Calculated properties

When ScHf2N3 (Immm) is calculated with r2SCAN, the net spin moment is 0.00 Bohr magnetons per atom. When Li2MgS4Si (Pmn21, no. 31) is calculated with derived from AMSET without the carriers' screening of phonons (r2SCAN's bands fitted to HSE06's, with spin-orbit coupling), and from the phonons' Boltzmann equation (r2SCAN+rVV10), the ZT_max (p-type, T = 600 K, κph scaled from 300 K) is 0.0312. When ordered AlAs0.5P0.5 (P-4m2, no. 115) is calculated with HSE06, the calculated smallest valence-to-conduction band separation at the same k-point is 2.12 eV. We ran HSE06 on 1T-hafnium diselenide and found that its calculated smallest valence-to-conduction band separation at the same k-point is 2.24 eV. In the lab, it shows a smallest direct gap of 2.02 eV (1T, reflectivity). When LaPtCuSn2 (P21/m) is calculated with r2SCAN, the formation energy per atom is -0.77 eV/atom. We ran HSE06 on Al2S5SeZn3 (P1, no. 1) and found that its formation energy per atom is -1.04 eV/atom. We ran an optimally tuned hybrid (PBE-based, with a spin-orbit correction) on ordered GeTe0.25S0.75 (P-1, no. 2) and found that its calculated band gap indirectness (E_dir − Eg) from the optimally tuned hybrid is 0.11 eV. When In4Sb3P (Pmm2) is calculated with r2SCAN (remark: without scattering by electrons), the lattice contribution to the thermal conductivity along a at 300 K (Boltzmann transport, r2SCAN functional) is 11.23 W/(m K), the lattice contribution to the thermal conductivity along b at 300 K (Boltzmann transport, r2SCAN meta-GGA) is 10.48 W/(m K), the c-axis phonon thermal conductivity κph at T = 300 K (Boltzmann transport equation, r²SCAN meta-GGA) is 9.52 W/(m K), the isotopically pure average lattice thermal conductivity at 300 K (r2SCAN, BTE) is 10.45 W/(m K) and the phonon thermal conductivity κph in the direction where it is highest, from the Boltzmann equation with r2SCAN at 300 K is 11.23 W/(m K). When BN2Ti4 (Cmcm, no. 63) (spin-orbit: if heavy) is calculated with linear response in r2SCAN, the λe-ph is 0.41. We ran r2SCAN on a (11-1)-oriented As2Sc5 surface (C2/c, no. 15) and found that its electron work function is 3.22 eV. When CuPSSi (R3m, no. 160) is calculated with HSE06+D3, the calculated VBM–CBM gap is 0.93 eV. We ran Boltzmann equation in r2SCAN, with Mg's mass set to 65.4 on ordered Mg0.25Zn0.75S (P-43m, no. 215) (temperature: 300, grain: 20, mass of: Mg, mass: 65.4) and found that its directionally averaged κL at 300 K from the r2SCAN phonon BTE with one element's mass altered is 27.90 W/(m K), its maximum directional κL at 300 K from the r2SCAN phonon Boltzmann transport equation with one element's mass modified is 27.90 W/(m K), its smallest principal component of the lattice thermal conductivity tensor at 300 K from the Boltzmann transport equation with r²SCAN and a modified mass for one element is 27.90 W/(m K), its lattice thermal conductivity anisotropy κ_max/κ_min at 300 K with one element's mass changed (BTE, r2SCAN) is 1.00, its isotopically pure average lattice thermal conductivity at 300 K (r2SCAN, BTE, one element's mass changed) is 30.35 W/(m K) and its average frequency-normalised phonon broadening at 300 K from Boltzmann transport in r2SCAN with a modified mass for one element is 1.83 %. When Ca5Al6O14 (Cmc21) is calculated with HSE06, the average volume per atom is 12.8 Å³ per atom. In the lab, it shows a volume of 12.70 Å³/atom (diffraction). We ran r2SCAN+U on Li4Ni3O16Sb2Ti3 (P1, no. 1) (remark: the magnetic order is undecided) and found that its maximum on-site magnetic moment is 1.67 μ_B, its saturation magnetic polarisation Js is 0.08 T and its lowest energy among non-FM spin configurations, referenced to FM is -1.7 meV per magnetic atom. When calcite-type aluminum orthoborate is calculated with an independent-particle absorption spectrum (r2SCAN, shifted to HSE06's gap), the calculated absorption onset relative to the band gap is 0.60 eV, the optical birefringence at 589 nm is 0.067 and the index of refraction at 589 nm is 1.72. We ran G₀W₀@r2SCAN on Al4Mo (Cmmm, no. 65) and found that its G0W0 electron lifetime at 2 eV is 4.9 fs, its G0W0 electron inelastic mean free path at 2 eV is 2.71 nm, its G0W0 electron inelastic mean free path at 5 eV is 1.4 nm, its quasihole lifetime at 2 eV from one-shot GW is 3.6 fs and its hole IMFP at 2 eV (G0W0) is 1.5 nm.